According to PBE0, Sr3Mg2Cu2As4 (P-3m1) has a mean atomic volume of 23 Å3/atom.

According to PET-MAD-S 1.6 (machine-learned potential), Zr6WPt (I4/mmm, #139) (uniaxial [110] strain of -2.4%) has a mean atomic volume of 21 Å3/atom.

At the PBEsol0 level, GaGeP (P3m1, #156) shows a mean atomic volume of 21 Å3/atom.

At the HSE06 level, Cd3Hg2S4Se (R3m) shows a mean atomic volume of 26 Å3/atom.

According to SOGGA, FrBiBr6 (R-3, #148) has a mean atomic volume of 35 Å3/atom.

According to HISS, MgV2Se4 (C2/m, #12) (remark: doubtful: a missing or small moment may come from starting with too little spin, or none) has a mean atomic volume of 19 Å3/atom.

According to r²SCAN+D3(BJ), HgGaSSe (R3m) has a mean atomic volume of 24 Å3/atom.

According to r²SCAN, InPt2Si2 (C2/m) has a mean atomic volume of 17 Å3/atom.

At the HISS level, La6As3P (Cm, #8) (uniaxial [100] strain of +0.5%) shows a mean atomic volume of 34 Å3/atom.

At the MACE-MPA-0 (machine-learned potential) level, GeSi5 (C2/m, #12) shows a mean atomic volume of 21 Å3/atom.

At the rev-vdW-DF2 level, wurtzite CdO (P63mc, #186) shows a mean atomic volume of 17 Å3/atom. Experimentally, CdO (Fm-3m) has a volume of 12.94 Å³/atom (diffraction).

At the r²SCAN level, Mg5SSe4 (I4/mmm, #139) shows a mean atomic volume of 20 Å3/atom.

According to PBEsol, Sr2AgP (R-3m, #166) has a mean atomic volume of 32 Å3/atom.

According to vdW-DF2, Li2InAlSeS3 (P1, #1) has a mean atomic volume of 24 Å3/atom.

According to LDA, zinc blende ZnSe has a mean atomic volume of 21 Å3/atom. Measurements on ZnSe (F-43m) find a volume of 22.76 Å³/atom (diffraction).

According to r²SCAN+rVV10, Ca2Ni3As (R-3m, #166) has a mean atomic volume of 16 Å3/atom.